Simulation summary

crystal  symmetry  system  theory  remark  result  lab value
rhombohedral Cl1 F2 Rb1  R3̄m, No. 166  -  r²SCAN+D4  -  low-frequency dielectric constant 5.9  -
LiNbPtHg  F-43m  -  r²SCAN  -  formation energy from the elements -0.31 eV/atom  -
tetragonal Cd1 Se2 Zn1  P4̄m2, No. 115  -2% (001) biaxial strain  r²SCAN  -  computed E_gap 1.27 eV  unstrained Cd1 Se2 Zn1 (alloy, F-43m): band gap = 2.1 eV (experimental value quoted from Adachi's 2009 compilation)
monoclinic Al1 As1 In2 Sb4  Pm, No. 6  -  HSE06  -  density of states within about 0.2 eV of the Fermi energy 0.033 states/eV per atom  -
rhombohedral Al1 Ga1 N2  R3m, No. 160  +1.6% (0001) biaxial strain  PBEsol  -  low-frequency dielectric constant 9.8  -
zinc-blende BP  F-43m  -  HSE03  -  computed Eg^dir 4.169 eV  BP (F-43m): smallest direct gap = 4.25 eV (film, photo- and electroreflectance)
trigonal C5 Si2 Ta2 Zr1  P3m1, No. 156  cell parameters taken from Ta₂TiSi₂C₅  r²SCAN  -  density of states within about 0.2 eV of the Fermi energy 0.307 states/eV per atom  -
ZrAu3  P63/mmc  -  r²SCAN  -  density of states within about 0.2 eV of the Fermi energy 0.633 states/eV per atom  -
monoclinic Lu4 S3 Se1 Te3  C2, No. 5  -  PET-OMAD-S+D3(BJ) (machine-learned potential)  -  cell volume per atom 24.5 Å³/atom  -
Ge2Si  P-3m1  +1.5% biaxial strain in the (0001) plane  MS2  -  computed Eg^dir 0.711 eV  -
hexagonal As2 Au1 Ti6  P6̄2m, No. 189  -  r²SCAN+SOC  -  cell volume per atom 16.5 Å³/atom  -
tetragonal Ag2 Cu1 Ta1 Te4  P4̄2m, No. 111  -  PBEsol  -  elastic stiffness coefficient c13 14.51 GPa; elastic stiffness coefficient c33 52.38 GPa; elastic stiffness coefficient c44 13.87 GPa; VRH Poisson's ratio 0.267; polycrystalline P-wave velocity 2.558 km s⁻¹; transverse elastic wave velocity in the polycrystal 1.442 km s⁻¹  -
triclinic In5 Sb3 Sn1 Te1  P1, No. 1  -3.6% strain along the [010] axis, no transverse cell relaxation  r²SCAN  -  min. optical phonon freq. at Γ (imag. as negative) 45.34 cm⁻¹  -
monoclinic Cs1 F4 K1 O2 W1  Cm, No. 8  -  r²SCAN+D3(BJ)-ATM  -  largest normal-mode wavenumber at the simulation cell's Brillouin-zone center 881.1 cm⁻¹; Cs₂WO₂F₄–K₂WO₂F₄ mixing energy (C2/m endmembers as reference) 17.22 meV atom⁻¹  -
trigonal O6 Sb1 Te1 Tl1  P312, No. 149  +1% (0001) biaxial strain  r²SCAN  without LO-TO splitting  highest phonon wavenumber at q = 0 (without LO–TO splitting) 664 cm⁻¹  -
tetragonal Ag3 Mg2 Y1  P4/mmm, No. 123  -  HSE06  -  formation energy from the elements -0.26 eV/atom  -
monoclinic C3 Ge5  Cm, No. 8  -1% (001) biaxial strain  PBEsol  -  density of states within about 0.2 eV of the Fermi energy 0.136 states/eV per atom  -
rhombohedral Bi1 Br6 Na2 Tl1  R3, No. 146  -  r²SCAN+D4  -  electron effective mass m* 1.26 m₀  -
cubic Al1 Rh1 Ta1 Zn1  F4̄3m, No. 216  -  PET-OMAD-S (machine-learned potential)  without LO-TO splitting  highest phonon wavenumber at q = 0 (without LO–TO splitting) 264 cm⁻¹  -
monoclinic Hf1 Se6 Sn2  C2/m, No. 12  -  rVV10  -  min. optical phonon freq. at Γ (imag. as negative) 23.57 cm⁻¹  -
trigonal Bi1 In2 N6 Sc3  P3m1, No. 156  -  HSE06  -  computed E_gap 1.38 eV  -
orthorhombic Be2 N3 P1  Cmc2₁, No. 36  +0.75% [001] uniaxial strain  r²SCAN+D3(BJ)-ATM  -  min. optical phonon freq. at Γ (imag. as negative) 331.2 cm⁻¹; one-third of the trace of the high-frequency dielectric tensor 4.351; isotropically averaged refractive index n(λ → ∞) 2.086  -
Au2HgSiSSe3  Cm  -  PET-OMAD-S (machine-learned potential)  -  cell volume per atom 23.5 Å³/atom  -
tetragonal As1 Ba1 Cs1  P4/nmm, No. 129  -  r²SCAN  -  electron effective mass m* 0.28 m₀  -
MgZn2Al3  Cmmm  on the lattice of MgZn2Ga3  HSE06  -  computed E_gap 0.00 eV  -
triclinic Br4 Ca1  P1̄, No. 2  -  r²SCAN  -  largest normal-mode wavenumber at the simulation cell's Brillouin-zone center 229.5 cm⁻¹  -
tetragonal Be1 Br4 Cu2  I4̄2m, No. 121  -  GFN1-xTB (tight binding)  -  elastic stiffness coefficient c13 23.84 GPa; elastic stiffness coefficient c33 41.66 GPa; elastic stiffness coefficient c44 14.82 GPa; VRH Poisson's ratio 0.324; polycrystalline P-wave velocity 3.037 km s⁻¹; transverse elastic wave velocity in the polycrystal 1.549 km s⁻¹  -
trigonal Ba1 I1 In1 O6  P312, No. 149  -  GAM  -  min. optical phonon freq. at Γ (imag. as negative) 91.43 cm⁻¹; one-third of the trace of the high-frequency dielectric tensor 3.349; isotropically averaged refractive index n(λ → ∞) 1.830; birefringence (ne − no) -0.128  -
orthorhombic In1 O3 Sc1  Pna2₁, No. 33  -  MACE-MPA-0+D3(BJ) (machine-learned potential)  -  Hill-averaged shear modulus GH 75.90 GPa; Young's modulus (Voigt–Reuss–Hill average) 198.3 GPa; largest normal-mode wavenumber at the simulation cell's Brillouin-zone center 615.3 cm⁻¹; VRH Poisson's ratio 0.306; polycrystalline P-wave velocity 6.860 km s⁻¹; transverse elastic wave velocity in the polycrystal 3.627 km s⁻¹  -
cubic Ba1 Pd1 Y3  Pm3̄m, No. 221  -  PBEsol  -  cell volume per atom 33.8 Å³/atom  -
ilmenite-type CuVO3  R-3  -  OFR2  -  cell volume per atom 9.8 Å³/atom  -
hexagonal Al1 Pt2 Y1  P6₃/mmc, No. 194  -  PET-OMat-S (machine-learned potential)  -  bulk modulus 125 GPa  -